Calculated properties

1. orthorhombic CoMn5Sn6 [Immm]: BEEF-vdW mean density of states in a window of roughly ±0.4 eV centred on E_F 0.597 states/eV per atom, near-E_F spin polarization -37.66 %, largest local spin magnetic moment μ_spin 2.299 Bohr magnetons
2. tetragonal BMg3N3 [P4/mmm], under biaxial strain of -2% in the (001) plane: PBEsol median of the energy distribution of optical transitions 6.646 eV, strain energy E_s 8.300 meV/atom, half-trace of the in-plane stress tensor (compression negative) -6.365 GPa
3. HfVO4 [P-421m], on the lattice of HfNbO4: HSE06 largest local spin magnetic moment μ_spin 1.010 Bohr magnetons
4. tetragonal Ge3Ru4Ta [I4/mmm]: PBEsol E_f -0.31 eV per atom
5. monoclinic GeNi2Si [P2_1/m]: r²SCAN mean density of states in a window of roughly ±0.2 eV centred on E_F 0.262 states/eV per atom
6. monoclinic BiCuO2 [P2_1/m]: PBEsol+U+D3 average electron effective mass 0.42 m_0
7. trigonal STe3TiV [P3m1]: HSE06 mean density of states in a window of roughly ±0.2 eV centred on E_F 0.268 states/eV per atom, near-E_F spin polarization 30.78 %, largest local spin magnetic moment μ_spin 1.813 Bohr magnetons
8. trigonal Co8HfMg3 [P3m1]: PBEsol cell volume per atom 12.7 Å^3/atom
9. tetragonal Ga5IrU [P4/mmm], +1.5% strain applied along the [100] axis: HSE06 cell volume per atom 17.9 Å^3/atom [experimental value: unstrained Ga5IrU (P4/mmm): volume 17.96 Å³/atom (diffraction)]
10. orthorhombic Fe3PdPt2 [Imma], FM spin arrangement: BEEF-vdW mean density of states in a window of roughly ±0.4 eV centred on E_F 0.761 states/eV per atom, near-E_F spin polarization -52.25 %, largest local spin magnetic moment μ_spin 2.962 Bohr magnetons
11. tetragonal CuRu2Zr3 [P4/mmm]: r²SCAN E_f -0.52 eV per atom
12. orthorhombic Al2Ta [Fddd]: PBEsol computed band gap 0.00 eV